Simulation summary

Crystal  Space group  Case  measured  Method  Remark  E_vac − E_VBM [eV]
WMoS₂Se₂  Pm  2D form, 3-layer stack  -  r2SCAN+D3(BJ)  -  5.27
Sc₂AlIn₃N₆ (010) surface  C2/m  t_film = 14.3 Å  -  r2SCAN meta-GGA  -  4.03
aluminum nitride (AlN)  F4̄3m  (110) surface, t_film = 4.6 Å  AlN (P63mc): ionisation energy = 9.5 eV (air-exposed epitaxial film, unchanged after sputter and anneal, synchrotron ARUPS)  r2SCAN meta-GGA  -  5.37
Pt₃NiS₄ (110) surface  Pmmm  t_film = 6.0 Å  -  DFT (PBE)  -  5.44
In₂NP (112̄0) surface  R3m  t_film = 7.6 Å  -  DFT (PBEsol)  -  5.17
MgCdCl₄  P2/c  2D form, 1L  -  PBE0@PBE  -  9.33
LiOH  P4/nmm  sheet, 5 layers  -  DFT (PBE)  -  4.85
MgZnO2  R3m  (11-20) surface, 9.8 Å film  -  WC  -  5.63
zirconium diselenide (ZrSe₂)  -  2D form  -  r2SCAN meta-GGA  -  6.02
PbSnSTe (112̄0) surface  R3m  t_film = 4.4 Å  -  DFT (PBE)  -  4.71
NbSe₂Br₂  P1̄  2D form, 1L  -  HSE06 hybrid DFT  -  5.87
orthorhombic MgSiN2  Pna21  (100) surface, 5.3 Å film  -  PW91  -  4.85
monoclinic Li2ZrO3  C2/c  (010) surface, 13.6 Å film  -  DFT (PBE)  -  5.38
AgP₂SbSe₆  C2  2D form, 2-layer stack  -  DFT-LDA  -  5.65
AlBN2  -  (11-20) film, about 7 Å thick, with Sb for the outermost N  -  rev-vdW-DF2  -  4.98
CuPt-ordered InGaSb₂ (112̄0) surface  R3m  t_film = 4.5 Å  -  PBE+D3  -  4.89
WMoO₆  Amm2  2D form, 1L  -  DFT (PBE)  doubtful  8.72
CdBiS₂Br (100) surface  C2/m  t_film = 13.3 Å  -  DFT (PBEsol)  -  5.03
Mg₅S₃Se₂ (010) surface  Cm  t_film = 6.1 Å  -  DFT (PBEsol)  -  5.96
r-boron nitride  R3m  2D form, 4-layer stack  -  DFT-LDA  doubtful  5.82
SnPtS2Se2  P2/m  sheet, 2 layers  -  vdW-DF  -  6.04
alpha-tin monoselenide  -  2D form, 4-layer stack  SnSe (orthorhombic (GeS-type, Pnma)): ionisation energy = 4.92 eV ((100) face, XPS secondary cut-off)  DFT-LDA  -  4.56
LaSi₂NbO₈ (100) surface  I4̄m2  t_film = 6.9 Å  -  DFT (PBE)  -  7.29
GeSb₂Se₂Te₂  -  2D form  -  DFT (PBE)  doubtful  5.83